[DFT-HSE06] Al₃Te₃I (Pnma): theoretical minimum direct band gap = 2.54 eV, theoretical band gap including spin-orbit coupling = 2.50 eV, theoretical direct gap Eg,dir with spin-orbit coupling included = 2.50 eV
[DFT-HSE06] RbSeF6 (R-3m): theoretical minimum direct band gap = 1.75 eV
[DFT-HSE06] C₉H₂₀N₄ (Cmc2₁): theoretical minimum direct band gap = 6.06 eV, theoretical band gap including spin-orbit coupling = 6.06 eV
[DFT-HSE06] Na₂HfGeTe₄ (P2/m): theoretical minimum direct band gap = 0.85 eV, theoretical band gap including spin-orbit coupling = 0.66 eV, theoretical direct gap Eg,dir with spin-orbit coupling included = 0.77 eV
[DFT-HSE06] C16H8Ag2F6N2O4 (C2/c): theoretical minimum direct band gap = 2.40 eV, theoretical band gap including spin-orbit coupling = 2.36 eV
[DFT-HSE06] FrAs₄O₆Cl (P6/mmm): theoretical minimum direct band gap = 4.83 eV, theoretical band gap including spin-orbit coupling = 4.70 eV, theoretical direct gap Eg,dir with spin-orbit coupling included = 4.82 eV
[DFT-r2SCAN] Ca₄SiP₄ (P4₂/nmc): theoretical minimum direct band gap = 0.81 eV
[DFT-HSE06] MgInCrS₄ (Imma): theoretical minimum direct band gap = 2.68 eV
[DFT-HSE06] CaAgW₂O₈ (P1̄): theoretical minimum direct band gap = 1.90 eV, theoretical band gap including spin-orbit coupling = 1.64 eV
[DFT-HSE06] Li₄Mn₃V(PO₄)₄ (Pm): theoretical minimum direct band gap = 3.81 eV
[DFT-HSE06] CsAl(NH₂)₄ (P4/n): theoretical minimum direct band gap = 4.99 eV, theoretical band gap including spin-orbit coupling = 4.94 eV
[DFT-HSE06] Cs₂AgI₅ (Fmmm): theoretical minimum direct band gap = 1.79 eV, theoretical band gap including spin-orbit coupling = 1.71 eV, theoretical direct gap Eg,dir with spin-orbit coupling included = 1.76 eV
[DFT-HSE06] Ca₂TaWO₆ (P2₁/m): theoretical minimum direct band gap = 1.79 eV
[DFT-HSE06] CaRuF₆ (C2/m): theoretical minimum direct band gap = 2.65 eV
[DFT-HSE06] KCeGeSe₄ (P2₁): theoretical minimum direct band gap = 2.55 eV
[DFT-HSE06] Ga₂S₃ (I4₁md): theoretical minimum direct band gap = 3.75 eV, theoretical band gap including spin-orbit coupling = 3.73 eV; vs experimental value: Ga2S3 (monoclinic, Cc): band gap 3.05 eV (single crystal, 300 K, thermoreflectance)
[DFT-HSE06] Tl₂Sr(TeO₃)₂ (C2/m): theoretical minimum direct band gap = 2.90 eV, theoretical band gap including spin-orbit coupling = 2.33 eV, theoretical direct gap Eg,dir with spin-orbit coupling included = 2.81 eV
[DFT-HSE06] HfTiN₂Br₂ (Pmm2): theoretical minimum direct band gap = 2.06 eV, theoretical band gap including spin-orbit coupling = 2.06 eV, theoretical direct gap Eg,dir with spin-orbit coupling included = 2.06 eV
[DFT-HSE06] Li₄Ba₃Si₂N₆ (C2/m): theoretical minimum direct band gap = 2.71 eV, theoretical band gap including spin-orbit coupling = 2.66 eV
[GW (G0W0 from r²SCAN)] BaMg₂O₃ (Immm): theoretical minimum direct band gap = 5.85 eV, renormalisation factor Z at the valence-band maximum = 0.78, quasiparticle weight at the conduction band minimum = 0.85, theoretical band gap including spin-orbit coupling = 5.63 eV, theoretical direct gap Eg,dir with spin-orbit coupling included = 5.85 eV
[DFT-HSE06] RbAu₃S₂ (P3̄m1): theoretical minimum direct band gap = 2.72 eV, theoretical band gap including spin-orbit coupling = 2.10 eV, theoretical direct gap Eg,dir with spin-orbit coupling included = 2.38 eV
[DFT-HSE06] CsLiSnBr₆ (P312): theoretical minimum direct band gap = 3.19 eV, theoretical band gap including spin-orbit coupling = 3.02 eV, theoretical direct gap Eg,dir with spin-orbit coupling included = 3.02 eV
[DFT-HSE06] RbSrI₂Cl (P4/mmm): theoretical minimum direct band gap = 4.87 eV, theoretical band gap including spin-orbit coupling = 4.41 eV, theoretical direct gap Eg,dir with spin-orbit coupling included = 4.53 eV
[DFT-HSE06] Ca2Te3O8 (C2/c): theoretical minimum direct band gap = 4.94 eV, theoretical band gap including spin-orbit coupling = 4.92 eV, theoretical direct gap Eg,dir with spin-orbit coupling included = 4.92 eV
[DFT-HSE06] K2TiO3 (Cmcm): theoretical minimum direct band gap = 5.19 eV, theoretical band gap including spin-orbit coupling = 5.19 eV
[DFT-HSE06] CaTe2F10 (C2/c): theoretical minimum direct band gap = 6.93 eV, theoretical band gap including spin-orbit coupling = 6.68 eV, theoretical direct gap Eg,dir with spin-orbit coupling included = 6.83 eV
[r²SCAN+rVV10] Na₂Tl₃GaI₆ (C2/m): theoretical minimum direct band gap = 2.27 eV, theoretical band gap including spin-orbit coupling = 2.06 eV
[r²SCAN+rVV10] Mg₆Bi₃Sb (Cmc2₁): theoretical minimum direct band gap = 0.79 eV, theoretical band gap including spin-orbit coupling = 0.39 eV
[DFT-HSE06] Hg2ZnSe3 (Cc): theoretical minimum direct band gap = 0.57 eV, theoretical band gap including spin-orbit coupling = 0.46 eV, theoretical direct gap Eg,dir with spin-orbit coupling included = 0.46 eV
[DFT-HSE06] C₈H₂₁O₄PS (P1̄): theoretical minimum direct band gap = 7.18 eV, theoretical band gap including spin-orbit coupling = 7.13 eV
[DFT-HSE06] SrGa2SiO6 (C2/c): theoretical minimum direct band gap = 5.02 eV, theoretical band gap including spin-orbit coupling = 4.83 eV
[DFT-HSE06] CsAcPtO3 (C2/m): theoretical minimum direct band gap = 2.45 eV, theoretical band gap including spin-orbit coupling = 2.11 eV, theoretical direct gap Eg,dir with spin-orbit coupling included = 2.37 eV